At the BEEF-vdW level, SrCaPd2Au8 (Imm2) shows a calculated E_g of 0.00 eV. According to PBEsol+SOC, B2 ScPt has a calculated E_g of 0.00 eV. Experiment gives it a band gap of 0 eV (CsCl type, a metal, no gap). According to r2SCANh, scheelite-type ScVO4 (I41/a) (-0.75% biaxial strain in the (001) plane) has a calculated E_g of 3.75 eV. When unstrained ScVO4 (I41/amd) is measured, the optical gap is 3.49 eV (77 K, lowest band of the luminescence excitation spectrum). According to HSE06, NiAg3 (P4/mmm) has a Debye characteristic temperature from elastic data of 233.6 K. At the LDA level, ZnAu2Al (P63/mmc) (keeping the MgAu2Al lattice) shows a DOS within ~0.2 eV of E_F of 0.197 states/eV per atom. According to r2SCAN, PbCdTe2 (Pmc21) has a calculated minimum direct band gap of 1.823 eV. According to PBEsol, GeSi7C8 (F-43m) has a calculated minimum direct band gap of 1.329 eV. According to PBEsol, IrRhPt10 (I4/mmm) (+3% biaxial (001) strain at constant perpendicular cell length) has a frequency of the lowest Γ-point optical mode (negative values denote imaginary frequencies) of 46.53 1/cm. At the PBEsol level, SrHfO3 (Cmcm) (+1% biaxial strain in the (001) plane) (remark: without LO-TO splitting) shows a highest Γ-point phonon frequency of 801 1/cm. According to r2SCAN+SOC, HfNbV4 (F-43m) has a mean atomic volume of 15.5 Å³/atom. At the r2SCAN level, Al8CoPtNi2 (C2/m) shows an average distance from Pt to its 12 nearest neighbors of 2.647 Å and an average distance from Co to its 12 nearest neighbors of 2.587 Å. According to r2SCAN, Ca4TaNbN6 (C2) has a frequency of the lowest Γ-point optical mode (negative values denote imaginary frequencies) of -114.0 1/cm, a mean clamped-ion dielectric constant of 8.462 and a static refractive index n(0) averaged over directions of 2.909. According to PBEsol, TaMo2 (Fd-3m) has a bulk modulus K of 251 GPa. According to PBE0, MgCN2 (R-3m) has a calculated minimum direct band gap of 6.615 eV. At the PBEsol level, Sr4Ir4TlCdSi2 (I4mm) shows a formation energy of -0.44 eV per atom. According to MACE-MPA-0 (machine-learned potential), β-Al2TiO5 (Cmcm) has a formation energy of -3.18 eV per atom. As measured, it has a formation enthalpy of -3.414 eV/atom (298 K). According to LDA, MgAl2Se4 (I-4) has a m_e* of 0.20 m_0. At the PBEsol+DMFT level, TaPtRhZn (I-4m2) shows a highest long-lived on-site d-electron moment in the paramagnetic (PM) phase of 0.033 μB, a max. instantaneous d moment of 1.190 μB and a quasiparticle mass enhancement factor m*/m_b of 1.027. According to PBEsol, CaMo2O5 (Pmmn) (keeping the CaV2O5 lattice) has a frequency of the lowest Γ-point optical mode (negative values denote imaginary frequencies) of -231.5 1/cm. According to SevenNet-0 (machine-learned potential), Na3Ag2AuF6 (C2/m) has a mean atomic volume of 16.4 Å³/atom. According to optB88-vdW+SOC, Ti2MoAl (Fm-3m) has a DOS within ~0.2 eV of E_F of 0.715 states/eV per atom. According to HSE06, ZnAl2SeTe3 (P1) has a formation energy of -0.69 eV per atom. At the MS1 level, V2Fe (Fmmm) shows a DOS within ~0.2 eV of E_F of 0.853 states/eV per atom, an average band velocity magnitude at E_F of 3.858 10⁵ m/s, a spin polarisation in the vicinity of the Fermi level of 37.05 % and a maximum local spin moment of 1.742 μB. According to DSH, SnTiF6 (Fm-3m) (keeping the SnHfF6 lattice) has a calculated minimum direct band gap of 7.481 eV. According to HISS, Rb3LaCl6 (R-3) has a calculated E_g of 7.17 eV. At the PET-OMat-S (machine-learned potential) level, Hg3ZnSe4 (Amm2) (under an applied pressure of 2 GPa) shows a mean atomic volume of 27.7 Å³/atom. According to HSE06, VPt (P4/mmm) (remark: without LO-TO splitting) has a highest Γ-point phonon frequency of 240 1/cm. According to PBEsol+SOC, Zn5NiO6 (C2/m) has a maximum local spin moment of 1.507 μB and a magnitude of the largest atomic orbital magnetic moment of 0.141 μB. According to HSE06, RuGe2 (Pnnm) (keeping the PtGe2 lattice) has a frequency of the lowest Γ-point optical mode (negative values denote imaginary frequencies) of 57.98 1/cm. At the r2SCAN level, CsTiO6Br (P312) (on the lattice of CsTiO6I) (remark: without LO-TO splitting) shows a highest Γ-point phonon frequency of 659 1/cm. According to rev-vdW-DF2, SrGeF6 (Fm-3m) ((111)-plane biaxial strain: -1.2%) has a mean atomic volume of 19.0 Å³/atom. At the r2SCAN level, AgBiSBr2 (Cmcm) shows a transverse wave speed c_T in a polycrystalline solid of 1.567 km/s and a Debye characteristic temperature from elastic data of 175.3 K.